DFT results

Within MACE-MPA-0 (machine-learned potential), thortveitite-type As2Mg2O7 is found to have a volume of 12.4 Å^3/atom. Experimentally, it has a volume of 11.77 Å³/atom (diffraction).
chalcopyrite AgAlTe2 was studied in PET-OMat-S (machine-learned potential), where its formation energy equals -0.37 eV per atom.
C22H14N2 in P21/c was studied in rVV10 (remark: without LO-TO splitting), where its highest-frequency Γ mode without LO–TO splitting equals 3434 cm-1.
TiReSTe3 in P3m1 was studied in r2SCAN+rVV10, where its volume equals 25.1 Å^3/atom.
Within LDA, rhombohedral Al4CCl6O in R3m, No. 160 (remark: doubtful) is found to have a hole conductivity effective mass (directional harmonic mean) of 1.510 mₑ.
Within GGA-PBEsol, orthorhombic Ga3Pt5 in Pbam, No. 55 (-1% uniaxial strain along [001]) is found to have a volume of 14.7 Å^3/atom. As measured, unstrained Ga3Pt5 (Cmmm) has a volume of 14.74 Å³/atom (diffraction).
Within HSE, orthorhombic CHf4O in Pmm2, No. 25 is found to have a calculated electronic band gap of 0.00 eV.
Within PET-OMat-S (machine-learned potential), CdFeIr2 in Fm-3m is found to have a volume of 15.3 Å^3/atom.
Within vdW-DF, NbReSe4 in Pm (remark: doubtful) is found to have an electron effective mass of 2.29 mₑ.
Mn in P63/mmc was studied in MS2, where its calculated electronic band gap equals 0.00 eV. As measured, Mn (P4132) has a band gap of 0 eV (a metal, no gap).
monoclinic Ag2BaPbSSe3 in Cm, No. 8 was studied in r2SCAN-L, where its volume equals 27.7 Å^3/atom.
trigonal Ba3FeNb2O9 in P-3m1, No. 164 was studied in PBEsol+DMFT, where its maximum PM-phase persistent d-shell moment equals 3.828 μB and its max. d-shell μ_inst equals 3.858 μB.